compound; space group; system; functional; formation energy [eV/atom]; experiment
chalcopyrite CuInSe2; I-42d, #122; -; HSEsol; -0.6; formation enthalpy = -200 kJ/mol
La4FeSb2S10; Pbcm; -; HSEsol; -1.7; -
tetragonal SnF4; I4/mmm, #139; -; PBE0; -2.5; formation enthalpy = -1188 kJ/mol (298.15 K)
cubic CaZrO3; -; -; vdW-DF2; -3.5; CaZrO3 (Pnma): formation enthalpy = -1766.9 kJ/mol (298 K)
orthorhombic Pb3(B3O7)(NO3); Pnma, #62; -; r²SCAN; -1.7; -
CdI2-type CoBr2; -; -; vdW-DF-cx; -0.3; formation enthalpy = -215.7 kJ/mol (298 K, thermochemical compilation)
alpha-MnMoO4; -; -; rev-vdW-DF2; -1.9; formation enthalpy = -1190 kJ/mol (298 K, thermochemical tables)
InAs; -; on the r2SCAN+rVV10 structure; RPA; -0.3; formation enthalpy = -0.30368 eV/atom (298 K)
cubic Li2Pd3B; P4332, #212; -; r²SCAN+D4; -0.4; -
tetragonal ZrAu2; I4/mmm, #139; -; PET-OMat (a learned potential that was trained on PBE), at its own relaxed structure and not DFT's; -0.6; -
orthorhombic PtSi; Pnma; -; vdW-DF2; -0.4; formation enthalpy = -120 kJ/mol (298.15 K)
pyrophanite (MnTiO3); R-3, #148; -; vdW-DF2; -2.7; formation enthalpy = -1358.6 kJ/mol (pyrophanite, 298.15 K)
monoclinic Ba2GaSe4; P21/c, #14; -; B3LYP; -1.7; -
RbC8; Fddd; -; r²SCAN+D3; 0.0; formation enthalpy = -48.5 kJ/mol (from graphite and excess metal)
Pb2Nb2O3(SeO3)4; C2/c; -; RPBE; -1.3; -
BiTaO4; Pnna; -; revTPSS; -2.2; -
hexagonal CeNi2Al3; P6/mmm, #191; -; vdW-DF2; -0.6; -
marcasite FeTe2; Pnnm; -; optB88-vdW; -0.2; formation enthalpy = -17.3 kcal/mol (ε, 298 K)
ReSi; P213; -; HSE06+D3; -0.5; formation enthalpy = -52.7 kJ/mol (298 K)
orthorhombic IrGe; Pnma, #62; -; HSEsol; -0.5; formation enthalpy = -66.2 kJ/mol (by direct synthesis calorimetry)
double perovskite La2MgTiO6; -; -; MS2; -3.4; -
chalcopyrite CuAlS2; -; -; vdW-DF3-opt2; -0.9; -
chalcopyrite AgAlS2; I-42d; -; vdW-DF3-opt2; -0.8; -
gamma-WO3; -; -; r²SCAN+rVV10; -2.3; formation enthalpy = -842.5 kJ/mol (298 K, Kubaschewski thermochemical tables)